crystal & space group & system & functional & atomic volume [A^3/atom] & experimental value \\
\hline
CuAu2Ge3 & P-3m1, No. 164 & - & PBE & 19 & - \\
CSi5 & Imm2, No. 44 & - & PET-OMat-S (machine-learned potential) & 16 & - \\
K2Sb2Al2O7 & P-3m1, No. 164 & - & PBEsol & 17 & volume 17.00 Å³/atom (293 K, diffraction) \\
Ru2TaTi & P4/mmm, No. 123 & - & PBE & 15 & - \\
w-BN & P63mc & +1% biaxial strain in the (0001) plane & r²SCAN & 6 & unstrained BN (F-43m): volume 5.91 Å³/atom (diffraction) \\
paraelectric hexagonal YMnO3 & P63/mmc & - & PET-OMat-S (machine-learned potential) & 13 & YMnO3 (P63cm): volume 12.52 Å³/atom (200 K, diffraction) \\
PbSiN2 & P3m1 & - & MACE-MPA-0+D3(BJ) (machine-learned potential) & 16 & - \\
Ga8Te3Se3S2 & P3m1 & - & PBE+D3(BJ) & 26 & - \\
Zr3S4 & Cmmm, No. 65 & -3% isotropic strain within the (100) plane & GFN1-xTB (tight binding) & 21 & - \\
Ga2YLaO6 & P4/mmm, No. 123 & - & PBEsol & 11 & - \\
Ni2Co3Si10 & C2/m, No. 12 & -2% uniaxial deformation along [001] & GFN1-xTB (tight binding) & 14 & - \\
CsCl-type SiCo & Pm-3m & - & LDA & 10 & - \\
SnCdCa2F8 & P4mm, No. 99 & - & PBE+D3(BJ) & 15 & - \\
NiPtMn6 & P4/mmm, No. 123 & - & MACE-MPA-0 (machine-learned potential) & 13 & - \\
PdO2 & P42/mnm & at 4 GPa & CHGNet 0.3.0 (machine-learned potential) & 11 & - \\
4H-SiC & - & input structure: variant 1 in space group P63mc & r²SCAN+D3(BJ) & 10 & SiC (R3m): volume 10.35 Å³/atom (diffraction) \\
ordered PtGe0.5Si0.5 & Pmc2_1, No. 26 & -0.8% uniaxial deformation along [100] & PBEsol & 16 & - \\
fluorite-type CoSi2 & - & -0.5% isotropic strain within the (111) plane & r²SCAN & 12 & unstrained CoSi2 (Fm-3m): volume 12.87 Å³/atom (diffraction) \\
NiPtCoFe & Pmmm, No. 47 & - & MACE-MPA-0 (machine-learned potential) & 13 & - \\
SnGeSi2O8 & Pm & -0.75% biaxial strain in the (001) plane & PBEsol & 9 & - \\
ZnCd2S2Se & P3m1, No. 156 & - & PET-OMAD-S (machine-learned potential) & 24 & - \\
InSc6N7 & R-3m, No. 166 & +3% isotropic strain within the (0001) plane & PET-MAD-S 1.6 (machine-learned potential) & 12 & - \\
HfNbS4 & P-3m1, No. 164 & - & PBE+D3(BJ) & 20 & - \\
HgZnTe2 & P3m1 & - & Stillinger-Weber (force field) & 31 & - \\